BaSr2Bi2O6 [I4/mmm] by r2SCAN+D3(BJ)-ATM (remark: without LO-TO splitting) => ω_max(Γ) 640 cm^-1
PdCuSn6 [P-1] by HSE06 hybrid DFT => volume per atom 23.9 Å^3/atom
Li5RhO4 [C2/m] by r2SCAN meta-GGA => magnetization M 0.20 Bohr magnetons per atom
C11H7N [P21], at 6 GPa by rVV10 (remark: doubtful: the cell isn't fully relaxed) => volume per atom 7.9 Å^3/atom [observed: C11H7N (P21) at ambient pressure: volume = 10.20 Å³/atom (100 K, diffraction)]
HgZnSe2 [Cm], +1.5% uniaxial strain along [11-20] by r2SCAN meta-GGA => elastic strain energy 0.945 meV atom⁻¹, σ_uniaxial (tensile > 0) 0.775 GPa
Np2Ni2In [P4/mbm] by r2SCAN meta-GGA (remark: not the ground state) => magnetization M 1.48 Bohr magnetons per atom
Y5N [R-3m] by DFT (PBEsol) => volume per atom 25.6 Å^3/atom
KNi2Sb2P2 [Immm] by r2SCAN meta-GGA => near-Fermi-level density of states (DOS, window half-width ≈ 0.2 eV) 0.409 states/eV per atom
SrAlB2O6 [R-3] by r2SCAN meta-GGA => computed band-gap energy 0.00 eV
CaGeBr6 [Fm-3m] by DFT (PBEsol) => volume per atom 37.8 Å^3/atom
Pb3Cd3SSe5 [P3m1] by r2SCAN meta-GGA => hole eff. mass (directional harmonic avg.) 1.109 mₑ
Ta2Co [I4/mcm], +0.8% uniaxial strain along [001] by DFT (PBEsol) => volume per atom 15.1 Å^3/atom [observed: unstrained Ta2Co (I4/mcm): volume = 15.49 Å³/atom (diffraction)]
full-Heusler MnCo2Al, -0.75% biaxial strain in the (001) plane by DFT (PBEsol) => near-Fermi-level density of states (DOS, window half-width ≈ 0.2 eV) 0.519 states/eV per atom, average electron speed at the Fermi level 1.531 10⁵ m/s, spin polarisation in the vicinity of the Fermi level 85.34 %, largest atomic spin magnetic moment 2.593 μ_B, MAE per atom (> 0 for easy axis) 0.015 meV atom⁻¹, magneto-crystalline anisotropy energy (MAE) per volume (positive values favour an easy axis) 0.220 MJ/m³
Lu2YAlO6 [R-3] by SevenNet-0 (machine-learned potential) => arithmetic mean of the Voigt and Reuss shear moduli 71.40 GPa, E_Hill 181.5 GPa, elastic stiffness coefficient c11 313.5 GPa, elastic stiffness coefficient c12 122.0 GPa, elastic stiffness coefficient c13 47.33 GPa, elastic stiffness coefficient c33 190.9 GPa
KCu2PSe4 [I222] by HSE06 hybrid DFT => volume per atom 26.4 Å^3/atom
ZrSe3 [P21/m], +1.6% uniaxial strain along [001] by GFN1-xTB (tight binding) (remark: doubtful: it relaxed to a cell whose proportions differ from the given one's by over 8%) => volume per atom 22.2 Å^3/atom [observed: unstrained ZrSe3 (P21/m): volume = 23.89 Å³/atom (diffraction)]
Hg2MgSeTe2 [P3m1] by r2SCAN meta-GGA => elastic stiffness coefficient c33 67.57 GPa, elastic stiffness coefficient c44 12.08 GPa, Poisson's ratio ν_H in the Hill approximation 0.344, longitudinal sound velocity v_l (polycrystalline) 3.073 km/s, S-wave velocity of the polycrystalline material 1.498 km/s, Debye temperature from elastic wave velocities 157.1 K
BaAuN [C2/c] by r2SCAN meta-GGA => volume per atom 23.0 Å^3/atom
TaNb2MoCo8 [P3m1] by PBEsol+SOC => near-Fermi-level density of states (DOS, window half-width ≈ 0.4 eV) 1.504 states/eV per atom, largest atomic spin magnetic moment 0.402 μ_B, maximum absolute local orbital moment 0.029 μ_B
La6YSe8 [Fm-3m] by HSE06 hybrid DFT => near-Fermi-level density of states (DOS, window half-width ≈ 0.4 eV) 0.388 states/eV per atom, arithmetic mean of the Voigt and Reuss shear moduli 35.53 GPa, E_Hill 89.90 GPa, elastic stiffness coefficient c11 155.5 GPa, elastic stiffness coefficient c12 17.88 GPa, elastic stiffness coefficient c44 22.07 GPa
CH3N3O2Se [P-1], at 2 GPa by TASK => computed band-gap energy 4.32 eV
CuMoO4-III, -1% biaxial strain in the (001) plane by MACE-MPA-0 (machine-learned potential) => elastic strain energy 1.102 meV atom⁻¹, average in-plane stress (tensile positive) -1.519 GPa
Zn2Hg2SSe3 [P3m1], +2.4% biaxial strain in the (0001) plane by GAM => volume per atom 28.5 Å^3/atom
PdCd [Pm-3m], on the lattice of PdIn by rev-vdW-DF2 => near-Fermi-level density of states (DOS, window half-width ≈ 0.2 eV) 0.420 states/eV per atom